{"formula": "V₆CoPd", "sg": "Pm-3", "xc": "r²SCAN", "maximum local moment m_max [μB]": 0.96, "volume magnetization μ0M [T]": 0.08, "absolute value of the spin polarization at EF [%]": 24, "E(lowest non-FM order) − E(FM) [meV per magnetic atom]": 11}
{"formula": "V₂O₂(OH)₃", "sg": "Cm", "xc": "r2SCAN+D4", "maximum local moment m_max [μB]": 1.18, "volume magnetization μ0M [T]": 0.00, "E(lowest non-FM order) − E(FM) [meV per magnetic atom]": -6}
{"formula": "Gd₇Sc₈RhO₁₆", "sg": "C2/m", "xc": "r²SCAN", "remark": "the magnetic order is undecided", "maximum local moment m_max [μB]": 6.88, "volume magnetization μ0M [T]": 0.18, "absolute value of the spin polarization at EF [%]": 32, "E(lowest non-FM order) − E(FM) [meV per magnetic atom]": -6}
{"formula": "KBa₃Mg₈(PO₄)₈", "sg": "P-1", "xc": "r2SCAN0", "remark": "the magnetic order is undecided", "maximum local moment m_max [μB]": 0.23, "volume magnetization μ0M [T]": 0.01}
{"formula": "Hg₇Cd₄MoTe₈S₄", "sg": "P1", "xc": "r2SCAN+rVV10", "maximum local moment m_max [μB]": 2.24, "volume magnetization μ0M [T]": 0.00, "absolute value of the spin polarization at EF [%]": 0.00, "E(lowest non-FM order) − E(FM) [meV per magnetic atom]": -19}
{"formula": "Ho₆NpO₁₂", "sg": "R-3", "xc": "r²SCAN", "remark": "4f moments left out; the magnetic order is undecided", "maximum local moment m_max [μB]": 1.02, "volume magnetization μ0M [T]": 0.04, "E(lowest non-FM order) − E(FM) [meV per magnetic atom]": 0.0}
{"formula": "Sc₃Tl", "sg": "P6₃/mmc", "xc": "r²SCAN", "maximum local moment m_max [μB]": 0.48, "volume magnetization μ0M [T]": 0.24, "absolute value of the spin polarization at EF [%]": 87, "E(lowest non-FM order) − E(FM) [meV per magnetic atom]": 15}
{"formula": "CuMg₉O₁₀", "sg": "C2/m", "xc": "r2SCAN+U+rVV10", "maximum local moment m_max [μB]": 0.72, "volume magnetization μ0M [T]": 0.00, "E(lowest non-FM order) − E(FM) [meV per magnetic atom]": -1}
{"formula": "CuAu-type NiPt", "experiment": "Ni0.5Pt0.5 (alloy, Fm-3m): ordered moment 0.28 μB (for Ni, magnetic diffuse neutron scattering), saturation moment per atom 0.22 μB (average moment per atom)", "xc": "r²SCAN", "maximum local moment m_max [μB]": 0.97, "volume magnetization μ0M [T]": 0.57, "absolute value of the spin polarization at EF [%]": 61, "E(lowest non-FM order) − E(FM) [meV per magnetic atom]": 37}
{"formula": "Zn₁₅PtO₁₆", "sg": "Cm", "xc": "r2SCANh", "maximum local moment m_max [μB]": 0.85, "volume magnetization μ0M [T]": 0.00}
{"formula": "AlCrO₃", "sg": "R-3", "xc": "r²SCAN", "maximum local moment m_max [μB]": 2.38, "volume magnetization μ0M [T]": 0.00, "E(lowest non-FM order) − E(FM) [meV per magnetic atom]": -97}
{"formula": "Cs₂MnO₄", "sg": "Pnma", "xc": "r2SCAN+U", "remark": "the magnetic order is undecided", "maximum local moment m_max [μB]": 0.82, "volume magnetization μ0M [T]": 0.08, "E(lowest non-FM order) − E(FM) [meV per magnetic atom]": 0.0}
{"formula": "Fe3Ir2", "sg": "C2/m", "xc": "r²SCAN", "maximum local moment m_max [μB]": 3.03, "volume magnetization μ0M [T]": 0.00, "absolute value of the spin polarization at EF [%]": 0.00, "E(lowest non-FM order) − E(FM) [meV per magnetic atom]": -83}
{"formula": "Ga₇Rh₈TiF₄₈", "sg": "R-3", "xc": "r2SCAN0", "remark": "the magnetic order is undecided", "maximum local moment m_max [μB]": 0.71, "volume magnetization μ0M [T]": 0.02}
{"formula": "YScFe₄", "sg": "F-43m", "xc": "r²SCAN", "maximum local moment m_max [μB]": 2.54, "volume magnetization μ0M [T]": 0.89, "absolute value of the spin polarization at EF [%]": 64, "E(lowest non-FM order) − E(FM) [meV per magnetic atom]": 108}
{"formula": "Sr7Al12WO24Se2", "sg": "Cm", "xc": "HSEsol", "remark": "the magnetic order is undecided", "maximum local moment m_max [μB]": 1.74, "volume magnetization μ0M [T]": 0.06}
{"formula": "FeSn₄", "sg": "P4/mmm", "xc": "r²SCAN", "maximum local moment m_max [μB]": 2.73, "volume magnetization μ0M [T]": 0.00, "absolute value of the spin polarization at EF [%]": 0.00, "E(lowest non-FM order) − E(FM) [meV per magnetic atom]": -121}
{"formula": "Ti₄TaIr", "sg": "C2/m", "xc": "r²SCAN", "maximum local moment m_max [μB]": 0.50, "volume magnetization μ0M [T]": 0.00, "absolute value of the spin polarization at EF [%]": 0.00, "E(lowest non-FM order) − E(FM) [meV per magnetic atom]": -7}
{"formula": "MnNi3Ge2", "sg": "P21/m", "xc": "r2SCAN+rVV10", "maximum local moment m_max [μB]": 3.57, "volume magnetization μ0M [T]": 0.00, "absolute value of the spin polarization at EF [%]": 0.00, "E(lowest non-FM order) − E(FM) [meV per magnetic atom]": -12}
{"formula": "VMo₂O₈", "sg": "C2/m", "xc": "r2SCAN+rVV10", "remark": "the magnetic order is undecided", "maximum local moment m_max [μB]": 0.73, "volume magnetization μ0M [T]": 0.08, "absolute value of the spin polarization at EF [%]": 100}
{"formula": "CoBe", "sg": "Pm-3m", "xc": "r²SCAN", "remark": "the magnetic order is undecided", "maximum local moment m_max [μB]": 0.51, "volume magnetization μ0M [T]": 0.31, "absolute value of the spin polarization at EF [%]": 64, "E(lowest non-FM order) − E(FM) [meV per magnetic atom]": 3}
{"formula": "Ba2FeUO6", "sg": "Fm-3m", "xc": "r2SCAN+U", "maximum local moment m_max [μB]": 4.01, "volume magnetization μ0M [T]": 0.48, "E(lowest non-FM order) − E(FM) [meV per magnetic atom]": 20}
{"formula": "Mn₂Fe₃Ge", "sg": "I4₁/amd", "xc": "r²SCAN", "maximum local moment m_max [μB]": 3.33, "volume magnetization μ0M [T]": 2.21, "absolute value of the spin polarization at EF [%]": 12, "E(lowest non-FM order) − E(FM) [meV per magnetic atom]": 58}
{"formula": "Mn₆Zn₂CN", "sg": "P4/mmm", "xc": "r²SCAN", "remark": "the magnetic order is undecided", "maximum local moment m_max [μB]": 3.27, "volume magnetization μ0M [T]": 0.54, "absolute value of the spin polarization at EF [%]": 15, "E(lowest non-FM order) − E(FM) [meV per magnetic atom]": -18}